DFT results

We ran GGA-PBEsol on InBPAs (Pmm2) and found that its lowest ω$_{opt}$(Γ) (< 0 if imaginary) is 73.17 cm-1.

When Ge2BiGaSe5 (P3m1) is calculated with LDA, the lowest ω$_{opt}$(Γ) (< 0 if imaginary) is -39.38 cm-1.

We ran PW91 on MoTiCS (P-6m2) and found that its density of states within about 0.2 eV of the Fermi energy is 0.467 states/eV per atom.

When titanium telluride (TiTe) (Fm-3m) is calculated with WC (remark: not the ground state), the net spin moment is 0.6 μ_B/atom.

When cesium copper bromide (CsCu$_2$Br$_3$) (Cmcm) is calculated with PBE+D3(BJ), the effective mass of electrons is 0.32 m0.

When MnFe$_4$ intermetallic (I4/mmm) is calculated with GGA-PBE (remark: doubtful), the enthalpy of formation is 0.1 eV atom⁻¹.

We ran PBE+D3(BJ) on ordered In$_{0.5}$Ga$_{0.5}$As (P-4m2) (lattice fixed to that of InGaP$_2$) and found that its effective mass of electrons is 0.04 m0.

We ran GGA-PBE on YPt2Ga2 (I4/mmm) (-4.5% biaxial strain in the (110) plane) and found that its lattice parameter a is 4.293 Å, its length of lattice vector c is 10.28 Å, its calculated density is 10.96 g/cm3, its mean distance to the closest neighbouring atom is 2.626 Å, its shortest Y–neighbor distance in the first coordination shell is 3.069 Å and its maximum first-shell bond length around yttrium is 3.490 Å.

We ran PET-MAD-S 1.6 (machine-learned potential) on InB$_4$N$_5$ (R3m) and found that its enthalpy of formation is -0.6 eV atom⁻¹.

We ran GGA-PBEsol on beryllium tantalum vanadium carbide (Be$_2$TaVC$_2$) (P-6m2) ((10-10) biaxial strain, ε = -0.75%) and found that its density of states within about 0.2 eV of the Fermi energy is 0.454 states/eV per atom, its strain energy per atom is 1.786 meV atom⁻¹ and its average in-plane stress (tensile positive) is -3.957 GPa.

When Ge2Ga2Te5 (P-3m1) is calculated with GGA-PBEsol, the density of states within about 0.2 eV of the Fermi energy is 0.431 states/eV per atom.

We ran revPBE on Li2TaVO6 (R3) and found that its mean atomic volume is 11 A^3/atom.

When niobium sulfide (Nb$_2$S$_5$) (I4/mmm) is calculated with GGA-PBE, the mean atomic volume is 34 A^3/atom.

When tantalum niobium phosphide (TaNb$_2$P$_3$) (P-3m1) is calculated with GGA-PBE, the enthalpy of formation is -0.6 eV atom⁻¹.

We ran GGA-PBEsol on strontium zirconium tin oxide (Sr$_2$ZrSnO$_6$) (Fm-3m) and found that its enthalpy of formation is -2.9 eV atom⁻¹.

When Zn$_3$Ge$_3$P$_4$Cl$_4$ (Imm2) is calculated with SevenNet-0 (machine-learned potential) (remark: doubtful: it relaxed to a cell whose proportions differ from the given one's by over 8%), the lowest ω$_{opt}$(Γ) (< 0 if imaginary) is -28.37 cm-1.

When Ge3SiO8 (Cmmm) (+1% biaxial strain in the (001) plane) is calculated with GGA-PBE, the mean atomic volume is 9 A^3/atom.

We ran GW (G0W0@PBE) on alpha-SnS (Pnma) and found that its calculated band-gap energy is 1.3 eV. In experiments on it, the band gap is 1.1 eV (herzenbergite, indirect).

We ran GGA-PBE on a two-dimensional (2D) nanosheet of platinum selenide (PtSe$_2$) and found that its mean distance to the closest neighbouring atom is 2.528 Å, its height difference Δz between the highest and lowest atoms is 2.617 Å, its lattice parameter a is 3.747 Å and its average distance from the Pt site to its 6 nearest neighbors is 2.528 Å.

We ran GGA-PBEsol on VPtNi intermetallic (Imm2) (under uniaxial strain of +2% in the [100] direction, other dimensions fixed) and found that its density of states within about 0.2 eV of the Fermi energy is 0.845 states/eV per atom, its average band velocity magnitude at E$_F$ is 3.362 10⁵ m/s, its strain energy per atom is 6.615 meV atom⁻¹ and its σ (uniaxial, tension positive) is 7.931 GPa.

We ran PBE+D3(BJ) on WReS3Se (P3m1) and found that its mean atomic volume is 18 A^3/atom.

When zirconium niobium oxide (ZrNb$_3$O$_8$) (Cmmm) is calculated with revPBE, the density of states within about 0.4 eV of the Fermi energy is 0.524 states/eV per atom.

We ran GGA-PBEsol on monoclinic HfO$_2$ ((001) biaxial strain, ε = +1.5%) and found that its lattice parameter a is 5.176 Å, its cell parameter along the b axis is 5.252 Å, its length of lattice vector c is 5.205 Å, its calculated density is 10.04 g/cm3, its mean distance to the closest neighbouring atom is 2.094 Å and its shortest Hf–neighbor distance in the first coordination shell is 2.064 Å. As measured, HfO2 (P21/c) has a = 5.116, b = 5.172, c = 5.295 Å (on the paper's own axes). As measured, unstrained HfO2 (monoclinic, baddeleyite type, P21/c) has a density of 10.108 g/cm³ (298 K, X-ray density).

We ran GGA-PBEsol on CoMo (R-3m) (remark: not the ground state) and found that its calculated density is 10.02 g/cm3, its mean distance to the closest neighbouring atom is 2.615 Å, its lattice parameter a is 2.642 Å, its length of lattice vector c is 12.74 Å and its average distance from the Mo site to its 12 nearest neighbors is 2.628 Å.